Computed values

Compound  Space group  Case  observed  Functional  Remark  Result
TiFeCoSi  F-43m  -  saturation moment per atom 0.3108 μB (magnetometry)  vdW-DF  -  net magnetization 0.25 Bohr magnetons per atom
KAlGeO4  I-4  -  -  PBEsol  -  c13 36.97 GPa; c33 63.79 GPa; c44 14.83 GPa; Poisson's ratio (Voigt–Reuss–Hill average) 0.319; longitudinal wave velocity of the polycrystalline aggregate 5.155 km/s; vt (polycrystal) 2.657 km/s
CsNaPo  P4/nmm  -  -  SCAN+rVV10  -  calculated band gap 1.76 eV
RbSr2O6I  R-3  -  -  r2SCAN  -  static dielectric constant κ 8.9
beta-InSe  P6_3/mmc  +2% uniaxial strain along [1-100]  -  r2SCAN+D3(BJ)-ATM  -  elastic strain energy 2.195 meV atom⁻¹; uniaxial stress (tension positive) 1.176 GPa
Hg2Zn3SSe4  R3m  -  -  r2SCAN  -  hole eff. mass (directional harmonic avg.) 0.170 mₑ
KSrCO3F  P-6m2  -2% biaxial strain in the (0001) plane  unstrained KSrCO3F (P-6m2): volume 16.07 Å³/atom (293 K, diffraction)  SevenNet-0 (machine-learned potential)  -  mean atomic volume 16.1 Å3/atom
TaNbAs2O10  Amm2  -  -  HSE06  -  mean atomic volume 14.7 Å3/atom
SrMgGa3  I-4m2  on the lattice of SrMgAl3  -  HSE12  -  mean density of states in a window of roughly ±0.2 eV centred on EF 0.210 states/eV per atom
BaSr2As2  P-3m1  -  -  HSE06  doubtful: two programs disagree under PBEsol  mean atomic volume 36.5 Å3/atom
TiMo2Si2C5  R3m  -  -  r2SCAN+SOC  -  E_form 0.01 eV/atom
Zn2SnSiAs4  I-4  -  -  PET-MAD-S 1.6 (machine-learned potential)  -  mean phonon thermal conductivity κph at a temperature of 300 K 16.51 W/m·K; lattice thermal conductivity perpendicular to the c axis at room temperature 16.88 W/m·K; c-axis κ_lat at room temperature 15.79 W/m·K; Tr(κL)/3 at room temperature with zero isotopic mass variance 17.13 W/m·K
Cd2Zn2STe3  P3m1  -  -  AM05  -  lowest ω_opt(Γ) (< 0 if imaginary) 22.69 cm⁻¹
Sr2IrPtGe6  Amm2  -  -  PET-MAD-S 1.6 (machine-learned potential)  -  modulus of rigidity (Hill average) 34.42 GPa; aggregate Young's modulus Y (VRH) 90.48 GPa; max. Γ phonon freq. (computed cell) 239.3 cm⁻¹; excess enthalpy over a mechanical mixture of I4mm SrIrGe3 and I4mm SrPtGe3 -4.008 meV atom⁻¹; Poisson's ratio (Voigt–Reuss–Hill average) 0.314; longitudinal wave velocity of the polycrystalline aggregate 3.958 km/s
KNaCaSn  F-43m  -  -  PBEsol  -  effective mass of electrons 0.23 mₑ
AuCu2In  Pmmm  on the lattice of AuAg2In  -  TPSS  -  mean density of states in a window of roughly ±0.2 eV centred on EF 0.319 states/eV per atom; mean carrier speed at the Fermi energy 11.01 10⁵ m/s